Simulation summary

Nb5W4Co (P4/mmm), +3% biaxial strain in the (100) plane | r2SCAN (remark: not the ground state; doubtful) | calculated bandgap energy 0.00 eV
B4CCl6O (R3m), external pressure of 1 GPa | r2SCAN+D3(BJ) (remark: doubtful) | m_e* 1.93 m_0
CoGaNbRu (F-43m) | PBEsol | lowest zone-centre optic mode frequency (negative when imaginary) 192.2 cm-1
Pd2SbTe3 (P-3m1) | SG4 | formation energy from the elements -0.36 eV per atom
As4Si3 (P-43m), uniaxially strained by -4.5% along [111] | PET-MAD-S 1.6 (machine-learned potential) | mean atomic volume 21.3 A^3/atom
Cu3Ni2Pd4Sn3 (P3m1), external pressure of 6 GPa | SCAN | electronic density of states near the Fermi level (within about 0.4 eV) 0.440 states/eV per atom
cubic STO (Pm-3m), biaxial ε_∥ = -2.4%, (111) plane | PBEsol | energy relative to the unstrained structure 16.71 meV/atom | half-trace of the in-plane stress tensor (compression negative) -9.726 GPa
2H-MoTe2 (P63/mmc), +1.5% biaxial strain in the (11-20) plane | rVV10 | mean atomic volume 27.2 A^3/atom [expt.: unstrained MoTe2 (P63/mmc): volume 24.96 Å³/atom (diffraction)]
Au2Br6Te (R-3) | r2SCAN+D3(BJ) | m_e* 0.46 m_0
Ti2SnN (P63/mmc) | r2SCAN | mean atomic volume 14.5 A^3/atom
FePd4V (Cmmm), lattice fixed to that of NbFePd4 | r2SCAN (remark: doubtful) | electronic density of states near the Fermi level (within about 0.4 eV) 0.659 states/eV per atom | maximum site-projected spin moment 3.269 μ_B
BRu6ScTi (P4/nmm) | r2SCAN | mean atomic volume 13.8 A^3/atom